At the PBEsol level, a (100) slab of ordered Ga0.2Al0.8P (Imm2) (3.9 Å thick) shows a ⟨d_NN⟩ of 2.290 angstrom, a z_max − z_min of the slab's atomic positions of 2.321 angstrom and a separation of the closest pair of atoms of 2.279 angstrom.
As measured, ZrBaO3 (Pm-3m) has a band gap of 5.1 eV (powder, UV-vis diffuse reflectance). According to PBE0@PBE, ZrBaO3 (I4/mcm) has a calculated E_gap of 5.75 eV.
According to PBEsol, H substituting for O (site 1 of 2) in Mg2ZnO3 (Immm) (1 in 15) has a ΔE_sub of 6.25 eV.
At the rev-vdW-DF2 level, BiSbSe3 (R3m) shows an enthalpy of formation of -0.30 eV/atom.